Calculated properties

Formula; Symmetry; Case; measured; Method; Remark; Result
bismite (bismuth oxide); -; Pb_Bi defect; -; the study of a defect in DD-RSH-CAM (with r2SCAN's lattice and size correction); -; "EC − ED (DD-RSH-CAM) 2.55 eV; defect acceptor level above the VBM (DD-RSH-CAM) 1.46 eV; min(ET − EV, EC − ET) for the deepest defect level in DD-RSH-CAM 1.46 eV"
tetragonal bismuth oxytelluride; I4/mmm, tetragonal; face: (0 0 1); -; a learned potential, on slabs that it relaxed and DFT didn't; -; "weighted surface energy ⟨γ⟩ from the Wulff construction (slabs optimised with an ML potential, not with DFT) 0.58 J/m²; surface area share of the dominant form in the equilibrium morphology (slabs relaxed by ML potential, not DFT) 30 %; flatness of the equilibrium crystal shape from slabs relaxed with a machine-learning potential rather than DFT 1.1; equilibrium crystal shape (ECS) elongation from MLFF-relaxed slabs without DFT relaxation 1; Wulff shape sphericity (MLIP-relaxed slabs, no DFT relaxation) 0.97; Wulff area fraction of {001} from slabs relaxed with a machine-learned potential and not with DFT 0.00 %"
monoclinic Ba₅Nb₂O₉(O₂); C2/c, monoclinic; (0 0 1) slab; -; DD-RSH-CAM, as a correction to r2SCAN+rVV10; -; "ionisation energy (DD-RSH-CAM) 4.63 eV; depth of the DD-RSH-CAM conduction band minimum below the vacuum level -0.98 eV"
orthorhombic Au₂SnO₃; P2₁2₁2₁, orthorhombic; -; -; DFT-r2SCAN; -; computed energy band gap 0.38 eV
hexagonal niobium phosphide; P-6m2, hexagonal; (10-11) slab; -; DFT-r2SCAN; on the Nb side of (10−11), next to Nb; "dissociation barrier of adsorbed CH₄ (r2SCAN) 0.65 eV; kinetic barrier to dissociative adsorption of CH₄ gas with the r2SCAN meta-GGA 0.46 eV; r2SCAN dissociative adsorption energy of CH₄ (adjacent fragments) -1.23 eV; r2SCAN transition-state energy for CH₄ dissociation 0.46 eV"
m-zirconia; -; non-spin-polarized; ZrO2 (P21/c): volume 11.72 Å³/atom (diffraction); DFT-r2SCAN; -; volume per atom 11.8 A^3/atom
Ba6Ag5; Immm; -; -; revTPSS; -; formation energy per atom -0.10 eV/atom
monoclinic Ag₂HgSiTe₃Se; Cm, monoclinic; (0 1 0) slab; -; DFT-r2SCAN; on (010), C next to Ag, H to Te; r2SCAN dissociative adsorption energy of CH₄ (adjacent fragments) 1.53 eV
CuPt-type In₀.₅Ga₀.₅P; -; -; -; DFT-r2SCAN; -; "G 43 GPa; tensile modulus 108 GPa"
monoclinic Tl₂Cu₂Hf₃Se₈; C2/m, monoclinic; -; -; HSE06 with spin-orbit coupling where it matters, at 300 K; -; hole density-of-states effective mass (HSE06) 1.22 m₀
orthorhombic NbGaGe; Cmcm, orthorhombic; -; -; r2SCAN+rVV10; -; formation energy per atom -0.38 eV/atom
monoclinic RuAl₁₅Bi₈As₈; C2, monoclinic; -; -; r2SCAN+rVV10; -; K0 61 GPa